Computed values

Ti$_6$PtAl$_2$ (space group No. 189)
functional: MACE-MPA-0 (machine-learned potential)
remark: without LO-TO splitting
maximum zone-center phonon frequency (no LO-TO splitting): 303 cm⁻¹

SbTeSe$_3$ (space group No. 11), at 4.5 GPa
functional: DFT (r2SCAN)
D(E) averaged from about 0.2 eV below to about 0.2 eV above E$_F$: 0.148 states/eV per atom

Ga$_2$Al$_2$BAs$_5$ (space group No. 160), -2.4% uniaxial strain along [0001]
functional: DFT (r2SCAN)
energy difference ΔE with respect to the unstrained lattice: 6.267 meV atom⁻¹
uniaxial stress (tension positive): -3.989 GPa

MnRu$_2$Co$_3$ (space group No. 12)
functional: DFT (r2SCAN)
magnetization M: 1.76 μB per atom

Ba2MgWO6 (space group P4/mmm), P4/mmm order with 67% unlike pairs
functional: TM
energy relative to the Fm$\bar{3}$m ordering: 96.02 meV atom⁻¹

MnAg$_2$Sn (space group No. 225)
functional: DFT (r2SCAN)
formation energy: 0.08 eV/atom

NaMgSbI6 (space group P312)
functional: DFT-PBEsol
incompressibility: 15 GPa

Rh$_7$Cd (space group No. 225)
functional: DFT-PBEsol
incompressibility: 258 GPa

Sr3Zn3SeTeS4 (space group C2)
functional: hybrid DFT (HSE06)
volume: 24.6 A^3/atom

Sb$_3$InTe$_6$ (space group No. 166), R-3m order with 0% unlike pairs
functional: rev-vdW-DF2
formation energy: -0.16 eV/atom

Pd$_8$TeSe (space group No. 5), +2% biaxial strain in the (001) plane, other dimensions held
functional: HSE03
D(E) averaged from about 0.2 eV below to about 0.2 eV above E$_F$: 0.505 states/eV per atom

Mn$_2$Ga$_3$ (space group No. 164), spins alternating (11-20) planes
functional: BEEF-vdW
remark: doubtful: it includes the strain energy of another functional's geometry
ΔE vs. FM start: 95.30 meV per Mn atom

TeO$_2$ (space group No. 46), +4.5% shear strain between [001] and [100]
functional: hybrid DFT (HSE06)
calculated smallest direct gap: 4.036 eV
observed: unstrained TeO2 (alpha-TeO2 (paratellurite), P41212): smallest direct gap = 3.79 eV (powder, diffuse reflectance spectroscopy)

W3SiC (space group Cmcm)
functional: rVV10
calculated E$_g$: 0.00 eV

MnIrNiAl (space group No. 47)
functional: PBEsol+DMFT
largest long-lived d-shell local moment in the paramagnetic state: 3.597 Bohr magnetons
highest instantaneous on-site magnetic moment of the d electrons: 3.747 Bohr magnetons

Ag (space group Fm-3m)
functional: hybrid DFT (HSE06)
D(E) averaged from about 0.2 eV below to about 0.2 eV above E$_F$: 0.238 states/eV per atom
Fermi-surface average of v$_F$: 16.08 10⁵ m/s

Li$_2$RhGa (space group No. 216), +2.4% biaxial strain in the (001) plane
functional: HSE12s
D(E) averaged from about 0.2 eV below to about 0.2 eV above E$_F$: 0.278 states/eV per atom
Fermi-surface average of v$_F$: 9.132 10⁵ m/s
average in-plane normal stress (+ tensile, − compressive): 1.931 GPa

β-WB (space group Cmcm), +2.4% biaxial strain in the (001) plane
functional: r2SCAN+SOC
D(E) averaged from about 0.2 eV below to about 0.2 eV above E$_F$: 0.411 states/eV per atom
Fermi-surface average of v$_F$: 6.420 10⁵ m/s
energy difference ΔE with respect to the unstrained lattice: 20.94 meV atom⁻¹
average in-plane normal stress (+ tensile, − compressive): 12.97 GPa

MnHfSb$_2$ (space group No. 164)
functional: DFT (r2SCAN)
length of lattice vector a: 4.078 Å
c lattice constant: 6.504 Å
ρ: 8.454 g/cm^3
mean distance to the closest neighbouring atom: 2.837 Å

Sn$_2$SiGeO$_8$ (space group No. 51)
functional: rigid-ion Morse (force field)
volume: 10.4 A^3/atom

PtZn$_8$ (space group No. 139)
functional: optPBE-vdW
D(E) averaged from about 0.2 eV below to about 0.2 eV above E$_F$: 0.308 states/eV per atom

Hf$_3$FeRh$_2$ (space group No. 123), +2.4% biaxial strain in the (001) plane
functional: DFT (r2SCAN)
ε$_⊥$ (normal to the (001) plane): -2.807 %

Sc$_9$Al$_3$N$_2$ (space group No. 164), at 8 GPa
functional: hybrid DFT (HSE06)
calculated E$_g$: 0.00 eV

GaAl4P2As3 (space group I-4m2)
functional: MACE-MPA-0 (machine-learned potential)
volume: 22.3 A^3/atom